Computed values

AlGa2N3 in Cmcm, #63
functional: rev-vdW-DF2
density: 5.296 g/cm³
mean distance to the nearest neighbour: 1.901 Å
lattice constant a: 3.313 Å
lattice constant b: 17.21 Å
lattice constant c: 4.586 Å
mean distance from the Ga site to its 3 nearest neighbours: 1.927 Å

ilmenite-type ZnSnO3 in R-3
functional: PBEsol
remark: doubtful
density: 6.739 g/cm³
mean distance to the nearest neighbour: 2.031 Å
shortest distance from Sn to another atom: 2.048 Å

TaInS2 in P-6m2, #187
functional: PBEsol
density: 7.368 g/cm³
mean distance to the nearest neighbour: 2.539 Å
lattice constant a: 3.276 Å
lattice constant c: 8.725 Å
mean distance from the Ta site to its 6 nearest neighbours: 2.451 Å

Sr2RuTaO6 in P4/mmm
functional: r2SCAN
density: 7.180 g/cm³
mean distance to the nearest neighbour: 2.119 Å
lattice constant a: 4.005 Å
lattice constant c: 7.976 Å
mean distance from the Ru site to its 6 nearest neighbours: 2.016 Å

KF in Fm-3m, -2% uniaxial strain along [001]
functional: PBEsol
density: 2.612 g/cm³
mean distance to the nearest neighbour: 2.602 Å
shortest distance from K to its first shell of neighbours: 2.602 Å
longest distance from K to its first shell of neighbours: 2.664 Å
mean transverse strain: 0.356 %
expt.: unstrained KF (Fm-3m): density = 2.49 g/cm³ (293 K)

Co9S8 in Fm-3m, +0.75% biaxial strain in the (110) plane
functional: r2SCAN
density: 5.648 g/cm³
mean distance to the nearest neighbour: 2.132 Å
shortest distance from S to its first shell of neighbours: 2.086 Å
longest distance from S to its first shell of neighbours: 2.348 Å
strain normal to the (110) plane: -0.588 %
expt.: unstrained Co9S8 (Fm-3m): density = 5.321 g/cm³ (pycnometry)

Ga3O4 in Fd-3m, #227
functional: PBE
density: 5.680 g/cm³
mean distance to the nearest neighbour: 2.051 Å
lattice constant a: 8.613 Å
mean distance from the Ga site to its first shell of neighbours: 2.051 Å

ordered KTa0.5Nb0.5O3 in P-31c, #163
functional: PBE
density: 4.699 g/cm³
mean distance to the nearest neighbour: 2.138 Å
lattice constant a: 5.480 Å
lattice constant c: 12.18 Å
mean distance from the K site to its 4 nearest neighbours: 2.736 Å

Nd2V2O7 in Fd-3m, -1.5% biaxial strain in the (001) plane
functional: PBEsol
density: 6.579 g/cm³
mean distance to the nearest neighbour: 1.987 Å
shortest distance from Nd to its first shell of neighbours: 2.176 Å
longest distance from Nd to its first shell of neighbours: 2.176 Å
strain normal to the (001) plane: 1.354 %

Zn3SSe2 in P3m1, #156
functional: PBE
density: 3.892 g/cm³
mean distance to the nearest neighbour: 2.365 Å
lattice constant a: 4.002 Å
lattice constant c: 23.76 Å
mean distance from the Zn site to its first shell of neighbours: 2.494 Å

cubic CuRh2O4, +1% biaxial strain parallel to (001)
functional: PBEsol
density: 7.169 g/cm³
mean distance to the nearest neighbour: 2.018 Å
shortest distance from Cu to its first shell of neighbours: 2.009 Å
longest distance from Cu to its first shell of neighbours: 2.009 Å
strain normal to the (001) plane: -1.834 %

In2BiSe4 in P4/nnc, #126
functional: r2SCAN
density: 5.719 g/cm³
mean distance to the nearest neighbour: 2.665 Å
lattice constant a: 7.992 Å
lattice constant c: 13.72 Å
mean distance from the In site to its 4 nearest neighbours: 2.617 Å

AlLuO3 in P3m1
functional: PBEsol
density: 7.277 g/cm³
mean distance to the nearest neighbour: 1.932 Å
lattice constant a: 3.240 Å
lattice constant c: 6.273 Å
mean distance from the Al site to its 7 nearest neighbours: 2.329 Å
expt.: AlLuO3 (perovskite, Pnma): density = 8.34 g/cm³ (single crystal)

Co2NiSi6 in Cmcm, #63
functional: PBE
density: 4.893 g/cm³
mean distance to the nearest neighbour: 2.322 Å
lattice constant a: 5.383 Å
lattice constant b: 16.17 Å
lattice constant c: 5.383 Å

rock-salt GaP in Fm-3m
functional: PBE
density: 4.870 g/cm³
mean distance to the nearest neighbour: 2.580 Å
lattice constant a: 5.159 Å
shortest distance from Ga to another atom: 2.580 Å
expt.: GaP (cubic -43m, F-43m): density = 4130 kg/m³

T-yttrium tantalate
functional: PBEsol
density: 7.631 g/cm³
mean distance to the nearest neighbour: 1.959 Å
lattice constant a: 5.175 Å
lattice constant c: 10.85 Å
mean distance from the Ta site to its 4 nearest neighbours: 1.887 Å
expt.: YTaO4 (phase not stated): density = 7.5 g/cm³ (Nb-activated phosphor)

Sr2YInSe5 in Cmc21
functional: PBEsol
density: 5.334 g/cm³
mean distance to the nearest neighbour: 2.775 Å
lattice constant a: 4.148 Å
lattice constant b: 18.08 Å
lattice constant c: 12.85 Å
mean distance from the Sr site to its 8 nearest neighbours: 3.236 Å

CaOsS3 in I4/mcm, #140
functional: PBE
density: 5.653 g/cm³
mean distance to the nearest neighbour: 2.499 Å
lattice constant a: 5.895 Å
lattice constant c: 11.04 Å
mean distance from the S site to its 2 nearest neighbours: 2.434 Å

ordered Mg0.75Cd0.25GeO2 in Pm, #6
functional: PBE
density: 4.144 g/cm³
mean distance to the nearest neighbour: 1.933 Å
lattice constant a: 8.193 Å
lattice constant b: 3.225 Å
lattice constant c: 9.321 Å
β of the conventional cell: 100.8 °

ordered IrGe0.125Si0.875 in Cm, #8
functional: PBEsol
density: 13.18 g/cm³
mean distance to the nearest neighbour: 2.411 Å
lattice constant a: 12.44 Å
lattice constant b: 6.614 Å
lattice constant c: 5.532 Å
β of the conventional cell: 90.02 °

corundum-type indium oxide
functional: PBE
density: 6.963 g/cm³
mean distance to the nearest neighbour: 2.156 Å
lattice constant a: 5.575 Å
lattice constant c: 14.76 Å
mean distance from the In site to its 6 nearest neighbours: 2.222 Å
expt.: density = 7.31 g/cm³ (rhombohedral), a = 5.483, c = 14.493 Å (powder XRD)

SnS in F-43m
functional: PBEsol
density: 3.792 g/cm³
mean distance to the nearest neighbour: 2.778 Å
lattice constant a: 6.416 Å
shortest distance from Sn to another atom: 2.778 Å
expt.: SnS (Pnma): density = 5.27 g/cm³

NaAs in F-43m, #216
functional: PBEsol
density: 2.412 g/cm³
mean distance to the nearest neighbour: 2.797 Å
lattice constant a: 6.460 Å
shortest distance from Na to another atom: 2.797 Å

CSi3O8 in C2/m, #12
functional: r2SCAN
density: 4.079 g/cm³
mean distance to the nearest neighbour: 1.654 Å
lattice constant a: 8.506 Å
lattice constant b: 5.109 Å
lattice constant c: 4.202 Å
β of the conventional cell: 91.64 °